crystal	space group	system	functional	electron affinity χ [eV]	observed
MgO	Fm-3m	(110) surface, 22.3 Å film	PBE	2.4	MgO (Fm-3m): electron affinity = 1 eV
CdZnS2	R3m	(11-20) surface, 9.9 Å film	PBE	4.0	-
CdZnTe2	R3m	(11-20) surface, 4.5 Å film	HSE06@PBE	3.1	-
rucklidgeite (PbBi2Te4)	R-3m	sheet, 2 layers	HSEsol	4.4	-
SrLaCuO4	I4mm	(100) surface, 3.8 Å film	r2SCAN	4.3	-
GeN₄Si₂	P2₁/m, no. 11	(010) surface, thickness t = 4.5 Å	PBE	5.4	-
Cd₂HgSSe₂	Imm2, no. 44	(100) surface, thickness t = 8.5 Å	r2SCAN	4.4	-
Ge3N4	-	(0001) film, about 8 Å thick, with P for the outermost N	RPBE	4.5	-
rock-salt ClLi	Fm3̄m, no. 225	(110) surface, thickness t = 14.3 Å	r2SCAN	1.1	-
α-GeSe	-	2D form, number of layers: 1	LDA	3.9	GeSe (Pnma): electron affinity = 4.27 eV (ionisation energy less the band gap)
ordered Sn₀.₅Ge₀.₅O₂	I4₁md, no. 109	(110) surface, thickness t = 6.9 Å	PBEsol	6.2	-
GeSi₃Sn₂	P3m1, no. 156	(112̄0) surface, H-capped slab of thickness 4.1 Å	PBEsol	3.1	-
N-phase NaNbO₃	-	(112̄0) surface, thickness t = 5.4 Å	LDA	2.6	-
wurtzite ZnSe	P63mc	(10-10) surface, 3.5 Å film	PBEsol	3.4	ZnSe (F-43m): electron affinity = 3.9 eV
γ-N₅P₃	-	(100) surface, thickness t = 5.2 Å	r2SCAN	4.8	-
HfO₆RuSr₂	I4/m, no. 87	(100) surface, thickness t = 5.7 Å	PBE	3.9	-